First-principles data

Within r2SCAN, ytterbium copper silicide (YbCu2Si2) [I4/mmm] is found to have a K_0 of 111 GPa. When it is measured, the bulk modulus is 168 GPa.